DFT results

crystal; symmetry; system; experiment; method; remark; result
ZnMgO2; P3m1; (10-10) biaxial strain, ε∥ = +2%, ε⊥ = 0; -; DFT (PBE); -; static dielectric constant 8.5
NbYSi2; Pmc2_1; -; -; DFT (PBE); -; formation energy -0.62 eV/atom
W2NbCN2; Cm; -0.75% biaxial strain parallel to (001); -; PET-MAD-S 1.6 (machine-learned potential); -; "energy relative to the unstrained cell 2.056 meV/atom; mean in-plane stress, positive in tension -4.115 GPa"
GaN; -; -; band gap 3.42 eV (wurtzite, 300 K); SCAN; -; calculated band gap 2.62 eV
Cd5Se2Te3; Cm; -; -; MACE-MPA-0+D3(BJ) (machine-learned potential); -; formation energy -0.44 eV/atom
GaAl3N4; Cm; -; -; SCAN; -; volume 10.6 Å³/atom
Sn2SSe3; P-3m1; -0.5% biaxial strain in the (0001) plane; -; PBE+D3; -; calculated smallest direct gap 0.886 eV
Al5Ga3As8; P3m1; -; -; DFT (PBE); -; volume 23.7 Å³/atom
CoRuMoNb; Pmmm; -; -; MACE-MPA-0 (machine-learned potential); -; "shear modulus (Hill average) 63.03 GPa; Young's modulus (Hill average) 172.9 GPa; Poisson's ratio (Hill average) 0.372; longitudinal speed of sound in a polycrystal 5.574 km/s; transverse speed of sound in a polycrystal 2.518 km/s; elastic Debye temperature 346.1 K"
AlScIn2N4; Cm; uniaxially strained by +1% along [100]; -; DFT (PBE); -; "energy relative to the unstrained cell 0.709 meV/atom; uniaxial stress, positive in tension 1.630 GPa"
GaSc4N5; R3m; -; -; PET-MAD-S 1.6+D3(BJ) (machine-learned potential); -; "shear modulus (Hill average) 50.07 GPa; Young's modulus (Hill average) 134.9 GPa; elastic constant C11 236.2 GPa; elastic constant C12 107.2 GPa; elastic constant C13 93.84 GPa; elastic constant C33 264.6 GPa"
Cr3Mo4TiN8; P3m1; -; -; MACE-MPA-0 (machine-learned potential); -; bulk modulus 358 GPa
Al; Fm-3m; at 1.5 GPa; Al (Fm-3m) at ambient pressure: melting point 933.52 K; r2SCAN meta-GGA; -; "density of states within about 0.2 eV of the Fermi level 0.342 states/eV per atom; mean Fermi velocity 15.42 10⁵ m/s; melting point 1178 K"
CuBaF4; Cmc2_1; -; volume 14.46 Å³/atom (diffraction); MACE-MPA-0 (machine-learned potential); -; volume 15.4 Å³/atom
TiSiC2; P63mc; +3% biaxial strain in the (0001) plane; -; HSE06 hybrid DFT; -; calculated band gap 1.89 eV
AlGaCu2O4; P-3m1; +1% biaxial strain parallel to (0001); -; r2SCAN meta-GGA; without LO-TO splitting; highest zone-center phonon frequency 786 cm-1
CO2; P6_422; -; -; DFT-LDA; -; formation energy -0.97 eV/atom
CrNbTaC3; Imm2; -; -; PET-OMat-S (machine-learned potential); -; lowest optical phonon at the zone centre (negative if imaginary) 97.26 cm⁻¹
cubic RbCdF3; Pm-3m; -; Poisson's ratio 0.316 (cubic perovskite, 298 K, Hill average of single-crystal elastic constants, ultrasonic pulse), longitudinal speed of sound 4.387 km/s (cubic perovskite, 298 K, Hill average of single-crystal elastic constants, ultrasonic pulse), transverse speed of sound 2.274 km/s (perovskite (cubic), 298 K, Hill average from single-crystal constants, ultrasonic pulse), Debye temperature 294.5 K (perovskite (cubic), 298 K, from elastic constants, from room-temperature elastic constants, Hill average); DFT (PBEsol); -; "Poisson's ratio (Hill average) 0.328; longitudinal speed of sound in a polycrystal 4.379 km/s; transverse speed of sound in a polycrystal 2.214 km/s; elastic Debye temperature 286.5 K"
SeBr4; P2_12_12_1; -; SeBr4 (trigonal, P31c): density 3.97 g/cm³; PBE+D3(BJ); -; "density 4.296 g/cm³; mean distance to the nearest neighbour 2.475 Å; lattice constant a 6.696 Å; lattice constant b 7.431 Å; lattice constant c 12.39 Å; mean distance from the Br site to its first shell of neighbours 2.506 Å"
Mg4S3Te; Pm; uniaxially strained by +1.5% along [010]; -; PW91; -; calculated band gap 2.23 eV
AlGaIn4As6; Cm; -; -; MACE-MPA-0 (machine-learned potential); -; elastic Debye temperature 237.9 K
thortveitite-type Mg2As2O7; -; -; -; DFT (PBE); doubtful; hole mass (harmonic mean over directions) 1.349 m_e
Nb4C3Hf; P6_3/mmc; -; -; DFT (PBE); -; density of states within about 0.4 eV of the Fermi level 0.560 states/eV per atom